| compound | symmetry | case | observed | functional | remark | cell volume per atom [A^3/atom] |
|---|---|---|---|---|---|---|
| CuAu-I Ga0.5Al0.5As | - | ε_biax = -0.75% in the (100) plane | - | DFT-PBEsol | - | 22.8 |
| monoclinic HfTaIr2 | Pm | - | - | DFT (r2SCAN) | - | 17.1 |
| rhombohedral ordered RbAu3Si0.5Ge0.5 | R3m | - | - | DFT-PBEsol | - | 23.3 |
| MgLaScCd | F-43m | - | - | DFT-PBEsol | - | 25.6 |
| orthorhombic Sc3VO4Br4 | Fmm2 | under 3 GPa | - | HSE06+D3(BJ) | - | 17.9 |
| monoclinic Sr2AgAuO4 | C2/m | - | - | hybrid DFT (HSE06) | - | 15.7 |
| rhombohedral Rb2AuF | R-3m | - | - | GAM | - | 32.8 |
| monoclinic Rb2BiSbO4 | C2 | - | - | SevenNet-0 (machine-learned potential) | - | 22.6 |
| hexagonal ordered Sn0.5Ge0.5 | P-6m2 | +0.75% uniaxial deformation along [0001] | - | GFN1-xTB (tight binding) | - | 28.4 |
| Nb2BC | Amm2 | - | - | r2SCAN+rVV10 | - | 10.9 |
| InGaAsP | P-4m2 | -1.5% uniaxial strain along [001] | - | DFT-PBEsol | - | 23.8 |
| Zr6WPt | I4/mmm | at 1.5 GPa | - | optPBE-vdW | - | 20.7 |
| ScSF | P4/nmm | - | - | DFT-PBEsol | - | 13.4 |
| cubic IrRhIn2 | Fm-3m | - | - | TPSS | - | 16.7 |
| orthorhombic ordered In0.5Al0.5BP2 | Pmm2 | - | - | PET-OMat-S (machine-learned potential) | - | 17.0 |
| monoclinic ordered Mg0.25Cd0.25Hg0.25Zn0.25S | Pm | - | - | BEEF-vdW | - | 24.3 |
| tetragonal Bi3S3O2 | I4/mmm | ε_biax = +1.6% in the (001) plane | unstrained Bi3S3O2 (I4/mmm): volume = 20.31 Å³/atom (diffraction) | rVV10 | - | 22.0 |
| tetragonal vanadium monophosphide | I4_1md | - | VP (P63/mmc): volume = 13.62 Å³/atom (diffraction) | PET-MAD-S 1.6 (machine-learned potential) | - | 13.2 |
| trigonal Ba2Au | P-3m1 | - | - | HISS+SOC | - | 51.9 |
| rhombohedral MgPb3SeTe3 | R3m | - | - | vdW-DF-C09 | - | 39.0 |
| tetragonal NbVCl6 | I4/mmm | - | - | hybrid DFT (HSE06) | not the ground state | 29.3 |
| orthorhombic lanthanum scandium oxide | - | +1.2% uniaxial deformation along [010] | unstrained LaScO3 (Pnma): volume = 13.31 Å³/atom (diffraction) | DFT (r2SCAN) | - | 13.4 |
| tetragonal ordered Mg0.25Cd0.25Zn0.5S | P-42m | ε_biax = +1% in the (001) plane | - | PET-OMAD-S (machine-learned potential) | - | 21.5 |
| Föppl-structure dilithium peroxide | - | ε_biax = +1.6% in the (0001) plane | unstrained LiO (P63/mmc): volume = 8.47 Å³/atom (diffraction) | PET-OMat-S (machine-learned potential) | - | 8.5 |